Calculated properties

Within GGA-PBEsol, a Cs<sub>2</sub>RuO<sub>2</sub>Cl<sub>4</sub>(100) slab (I4/mmm) (7.2 Å thick layer) is found to have a conduction band minimum below the vacuum level of 4.91 eV.

PdPt<sub>3</sub>Ge<sub>2</sub> (Pmc2<sub>1</sub>) was studied in GGA-PBEsol, where its mean atomic volume equals 15.3 Å³ per atom.

The neutral In<sub>Ir</sub> defect in Mg<sub>3</sub>Ir<sub>2</sub>RhIn<sub>3</sub> (P-62m) (periodic cell with 27 atoms) was studied in HSE12, where its N(E) within ~0.4 eV of E<sub>F</sub> equals 0.333 states/eV per atom.

B substituting for C in TiC2O6 (P21/c) (25% B) was studied in HSE (remark: doubtful: two programs disagree under PBEsol), where its c-axis lattice parameter equals 7.059 Å.

Within GGA-PBEsol, a CoNi<sub>2</sub>Zn(110) slab (P4/mmm) (5.3 Å thick layer) is found to have a magnetization M of 0.65 μ_B/atom.

a Mg<sub>2</sub>RuGa(10-10) slab (P6<sub>3</sub>/mmc) (11.2 Å thick layer) was studied in HSE, where its work function Φ equals 3.62 eV.

Within vdW-DF2, Sc<sub>3</sub>Cu<sub>3</sub>SeS<sub>5</sub> (P31m) is found to have a mean atomic volume of 20.5 Å³ per atom.

The neutral Al<sub>Pt</sub> defect in Pt<sub>2</sub>CuAl<sub>6</sub> (Immm) (periodic cell with 36 atoms) was studied in r²SCAN, where its N(E) within ~0.4 eV of E<sub>F</sub> equals 0.344 states/eV per atom.

Within r²SCAN, Fr3As (P63/mmc) is found to have a N(E) within ~0.2 eV of E<sub>F</sub> of 0.583 states/eV per atom.

The Si<sub>Al</sub> defect (site 4 of 7) in Ru<sub>2</sub>Pt<sub>5</sub>AgAl<sub>7</sub> (Cm) (substitution level 1/21) was studied in r²SCAN (remark: doubtful: the cells may differ in a second way, such as a distortion that only some of them made, so their differences needn't come from the stated change), where its N(E) within ~0.4 eV of E<sub>F</sub> equals 0.487 states/eV per atom.

Li<sub>4</sub>YLu<sub>3</sub>Pt<sub>4</sub>Ge<sub>4</sub> (P-43m) was studied in r²SCAN, where its mean atomic volume equals 16.6 Å³ per atom.

a CaRuB(100) slab (P4/nmm) (9.9 Å thick layer) was studied in HSE, where its work function Φ equals 3.53 eV.

Within r2SCAN+SOC, a MgZrAg(101) slab (P4/nmm) (12.6 Å thick layer) (remark: doubtful: it includes the strain energy of another functional's geometry) is found to have a surface energy per unit area of 1.46 J/m2.

Within MACE-MPA-0 (machine-learned potential), the neutral As<sub>Cd</sub> defect in CdPbAs<sub>2</sub> (I-42d) (pure-element reservoirs, 32-atom supercell) is found to have a defect formation energy of 0.67 eV.

Within GGA-PBEsol, SrCaMg<sub>8</sub>Ge<sub>6</sub> (I4/mmm) is found to have a longitudinal acoustic velocity (polycrystalline average) of 5.230 km s⁻¹, a S-wave velocity of the polycrystalline material of 3.111 km s⁻¹ and a θ<sub>D</sub> from the mean sound velocity of 365.6 K.

A slab model of the (001) surface of Sc<sub>3</sub>BiTe<sub>2</sub> (thickness ≈ 12 Å, indices referred to the ordered cell, Se substituted for the outermost Te) was studied in GGA-PBEsol, where its work function Φ equals 3.09 eV.

Within MS-PBEl, a GeSe(010) slab (Imm2) (15.8 Å thick layer) is found to have a conduction band minimum below the vacuum level of 4.27 eV. When GeSe (Pnma) is measured, the electron affinity is 4.27 eV (ionisation energy less the band gap).

Within r²SCAN, a slab model of the (11-20) surface of Sr<sub>2</sub>LaTe<sub>3</sub> (roughly 9 Å in thickness, a {110} face of the cubic parent, outermost strontium substituted with barium) is found to have a work function Φ of 2.50 eV.

The neutral Y<sub>Al</sub> defect in MgYScAl (F-43m) (pure-element reservoirs, 32-atom supercell) was studied in HSE (remark: doubtful: it includes the strain energy of another functional's geometry), where its defect formation energy equals 2.68 eV.

Within GGA-PBEsol, the (110) surface of Li4UO5 (I4/m) (18.9 Å film) is found to have a surface energy per unit area of 0.53 J/m2.

Within r²SCAN, a slab model of the (010) surface of Hf<sub>3</sub>Pt<sub>2</sub>PdZnIn<sub>2</sub> (thickness ≈ 13 Å, indexed as {10-10} in the underlying hexagonal cell, Cd substituted for the outermost In) is found to have a N(E) within ~0.2 eV of E<sub>F</sub> of 0.695 states/eV per atom.

Within MS1, a MgBeCd<sub>2</sub>Te<sub>4</sub>(010) slab (Cm) (8.8 Å thick layer) (remark: doubtful: it includes the strain energy of another functional's geometry) is found to have a surface energy per unit area of 0.23 J/m2.

Within r2SCAN+rVV10, the neutral V<sub>Ba</sub> defect (14-fold site) in Ba<sub>3</sub>InSe<sub>4</sub>Cl (I4/mcm) (periodic cell with 36 atoms) is found to have a total magnetic moment per cell of 1.928 μB and a highest spin magnetic moment among all atomic sites of 0.119 μB.

TaFeCo<sub>2</sub>As<sub>2</sub> (Pmc2<sub>1</sub>) was studied in GGA-PBEsol, where its mean atomic volume equals 12.9 Å³ per atom.